DFT results

Calculations on rhombohedral Cu$_{6}$Mn$_{5}$O$_{4}$Ti$_{13}$ (space group R$\bar{3}$m, no. 166) (compare: mixture) with PBEsol yield a PBEsol equilibrium volume of 12.08 Å^3/atom, an E$_{form}$ at the PBEsol level of -0.906 eV/atom and a maximum atomic moment m$_{max}$ at the PBEsol level of 0.56 μB.
With PBEsol, we obtain for TiRu3O6 (space group R3) (compare: mixture) a PBEsol equilibrium volume of 10.17 Å^3/atom and an E$_{form}$ at the PBEsol level of -1.397 eV/atom.
Calculations on tetragonal GeRaTe$_{4}$Tl$_{2}$ (space group P$\bar{4}$2$_{1}$c, no. 114) (compare: mixture) with PBEsol yield a PBEsol equilibrium volume of 34.09 Å^3/atom and an E$_{form}$ at the PBEsol level of -0.544 eV/atom.
With PBEsol, we obtain for orthorhombic Cs$_{2}$I$_{5}$KLi$_{2}$ (space group Pnma, no. 62) (compare: mixture) a PBEsol equilibrium volume of 40.13 Å^3/atom and an E$_{form}$ at the PBEsol level of -1.377 eV/atom.
Calculations on cubic Cu$_{8}$Si (space group Fm$\bar{3}$m, no. 225) (compare: mixture) with PBEsol yield a PBEsol equilibrium volume of 11.51 Å^3/atom and an E$_{form}$ at the PBEsol level of -0.038 eV/atom.
In the lab, CoSe2 (Pa-3) shows a volume of 16.76 Å³/atom (diffraction) and a formation enthalpy of -105.5 kJ/mol, or -0.3645 eV/atom (298.15 K, selected mean of calorimetric and electrochemical cell values). With PBEsol, we obtain for cubic CoSe$_{2}$ (space group Pa$\bar{3}$, no. 205) (compare: elements) a PBEsol equilibrium volume of 15.68 Å^3/atom, an E$_{form}$ at the PBEsol level of -0.372 eV/atom and a maximum atomic moment m$_{max}$ at the PBEsol level of 0.25 μB.
Calculations on HfMnB4 (space group Pbam) (compare: mixture) with PBEsol yield a PBEsol equilibrium volume of 8.53 Å^3/atom, an E$_{form}$ at the PBEsol level of -0.733 eV/atom and a maximum atomic moment m$_{max}$ at the PBEsol level of 0.00 μB.